Crystal	Space group	System	experimental value	Method	Remark	Result
Sn2(BF4)F3	Cc	-	-	r2SCAN+rVV10	-	mass density 4.37 g/cm³; decomposition energy ΔEd (compound minus competing phases) 20 meV/atom; cohesive energy of the solid 4.66 eV atom⁻¹
VRuRhZn	P4/nmm	-	-	r2SCAN, fully quasi-harmonic	-	orientationally averaged coefficient of linear thermal expansion αL at 300 K from fully quasiharmonic r²SCAN calculations 8.3 ×10⁻⁶ K⁻¹
FeUO4	I41/amd	-	-	r2SCAN+U	-	mass density 7.46 g/cm³; decomposition energy ΔEd (compound minus competing phases) 63 meV/atom
lithium chromium fluoride (LiCr2F6)	P1	-	-	r2SCAN+U	-	calculated energy gap 0.90 eV
Pd5Ag3Sn2	I4/m	-	-	r²SCAN	-	bulk modulus K 136 GPa
Nd2Mg2Ru	I4/mmm	-	-	GGA-PBE	-	mass density 5.68 g/cm³; decomposition energy ΔEd (compound minus competing phases) 41 meV/atom; DOS at the Fermi level 0.65 per eV per atom
WReF8	P4/mmm	-	-	HSE	-	largest local moment 1.37 μ_B; saturation magnetisation μ_0M_s 0.00 T
vanadium technetium silicide (VTc2Si)	Fm-3m	-	-	the RPA on formation and cohesion (on PBEsol's orbitals)	-	compound formation energy from RPA total energies -0.51 eV atom⁻¹; atomisation energy per atom within the random phase approximation (RPA) 6.28 eV atom⁻¹
Y-Zn-Sn compound YZnSn	P6_3/mmc	-	-	r²SCAN	-	mass density 6.53 g/cm³; decomposition energy ΔEd (compound minus competing phases) -63 meV/atom; cohesive energy of the solid 3.64 eV atom⁻¹; DOS at the Fermi level 0.15 per eV per atom
potassium gold iodide (K4Au3I)	R-3m	-	-	r²SCAN	-	calculated energy gap 1.29 eV
SrLaAlO4	I4mm	-	-	r²SCAN	-	average volume per atom 12.7 Å³ per atom
rubidium samarium scandium selenide (Rb2SmScSe4)	R-3m	-	-	r2SCAN+rVV10	-	average volume per atom 29.4 Å³ per atom
9R-SiC	R3m	-	SiC (4H, P63mc): band gap = 3.2 eV (300 K)	GGA-PBE	-	calculated energy gap 2.25 eV
CeNiBN	P4/nmm	-	-	r²SCAN	the magnetic order is undecided	net magnetization 0.00 μB per atom
rubidium sodium thulium chloride (Rb2NaTmCl6)	Fm-3m	-	Rb2NaTmCl6 (P4/nbm): volume = 29.38 Å³/atom (diffraction)	r2SCAN0	-	average volume per atom 29.3 Å³ per atom
CaCO2(SO4)	C2	-	-	HSE	-	E_f -1.90 eV atom⁻¹
strontium iron rhodium oxide (Sr2FeRhO6)	P4/mmm	-	-	r²SCAN	-	net magnetization 0.57 μB per atom
MnSiB	Cmcm	-	-	GGA-PBE	-	mass density 5.40 g/cm³; decomposition energy ΔEd (compound minus competing phases) 167 meV/atom; cohesive energy of the solid 5.12 eV atom⁻¹; DOS at the Fermi level 0.30 per eV per atom
Pb2MnSiO6	R3	-	-	r2SCAN+U	-	net magnetization 0.00 μB per atom
YNiGe	Imm2	no spin	-	r²SCAN	-	E_f -0.80 eV atom⁻¹
CdCrO3	Pnma	-	-	r2SCAN+U	-	net magnetization 0.00 μB per atom
Pb5O4Te	P2_1/m	-	-	GGA-PBE	-	E_f -0.93 eV atom⁻¹
CrSi2N4	P6_3/mmc	-	-	r²SCAN	-	mass density 3.92 g/cm³; decomposition energy ΔEd (compound minus competing phases) 143 meV/atom; cohesive energy of the solid 5.53 eV atom⁻¹
vanadium iron boride (VFe2B2)	Amm2	-	-	r²SCAN	-	mass density 6.65 g/cm³; decomposition energy ΔEd (compound minus competing phases) 80 meV/atom; cohesive energy of the solid 5.71 eV atom⁻¹; DOS at the Fermi level 0.35 per eV per atom